Simulation summary

crystal & space group & system & theory & remark & result & experimental value \\
\hline
LiYbAs & P-62m & - & r2SCAN & - & calculated E_g 0.0 eV & - \\
SrPtP & P-6m2 & - & r2SCAN & - & volume per atom 22 Å³/atom & - \\
ZrSbSe2 & P-3m1 & - & r2SCAN+rVV10 & - & mass density 5.57 g/cm^3; E_hull (compound itself excluded from the hull) 33 meV atom⁻¹; cohesion energy 4.69 eV per atom; DOS(E_F) 0.19 per eV per atom & - \\
KTlCr2Se4 & P2/m & - & r2SCAN & - & magnetic moment 0.8 Bohr magnetons per atom & - \\
ThIr2B2 & I4/mmm & - & r2SCAN & - & formation energy per atom -0.7 eV per atom & - \\
Na2CaFe2O5 & P-1 & - & r2SCAN+U & - & volume per atom 11 Å³/atom & - \\
LiTaAs2 & I-42d & - & r2SCAN+rVV10 & - & magnetic moment 0.0 Bohr magnetons per atom & - \\
Li2AuSb & F-43m & - & r2SCAN & - & formation energy per atom -0.6 eV per atom & - \\
potassium ferrite & Ima2 & - & BEEF-vdW & - & volume per atom 17 Å³/atom & KFeO2 (Pbca): volume = 15.55 Å³/atom (diffraction) \\
PtSnS & R3 & - & r2SCAN+rVV10 & - & volume per atom 19 Å³/atom & - \\
hexagonal perovskite RbCoCl3 & P63/mmc & - & PBEsol+DMFT at 600 K & - & share of the density of states projected onto magnetic ions at the poorer edge of that gap 86 % & - \\
orthorhombic perovskite cesium lead tribromide & - & - & r2SCAN & - & formation energy per atom -1.5 eV per atom & - \\
V3O5 & P2/c & - & r2SCAN+U & - & formation energy per atom -2.5 eV per atom & formation enthalpy = -1933 kJ/mol, or -2.5043 eV/atom (298 K) \\
Mn2FeO6 & P2 & - & r2SCAN+U & the magnetic order is undecided & maximum local moment m_max 3.92 μ_B; saturation magnetisation μ_0M_s 0.14 T; ferromagnetic stabilization energy relative to the lowest competing magnetic order -21 meV per magnetic atom & - \\
MnGa2N3 & Cmc21 & - & r2SCAN & - & volume per atom 12 Å³/atom & - \\
Cs3CoS3 & Cmcm & - & PBEsol & - & volume per atom 36 Å³/atom & - \\
thallium gallium telluride & I4/mcm & - & r2SCAN+rVV10 & - & formation energy per atom -0.4 eV per atom & - \\
Mg2TiO3(TeO3) & P-3 & - & r2SCAN+rVV10 & - & magnetic moment 0.0 Bohr magnetons per atom & - \\
GdPd2Ge2 & I4/mmm & - & r2SCAN & - & magnetic moment 0.0 Bohr magnetons per atom & - \\
LiCa4Ge3 & I4/mcm & - & r2SCAN & - & calculated E_g 0.0 eV & - \\
KTb2NiO5 & Pnma & - & r2SCAN+U & - & volume per atom 13 Å³/atom & - \\
CrNb3N3 & Pm-3m & - & PBE & - & volume per atom 12 Å³/atom & - \\
VF2 & P21212 & transition: Néel & r2SCAN+U fit to orders & - & mean-field T_N from exchange constants fitted to magnetic orderings 174 K; Weiss constant from a fit to ordered spin states -146 K & VF2 (tetragonal, P42/mnm): Curie-Weiss temperature = -80 K \\
Ca5Al2As2S5 & P3m1 & - & r2SCAN & - & formation energy per atom -1.9 eV per atom & - \\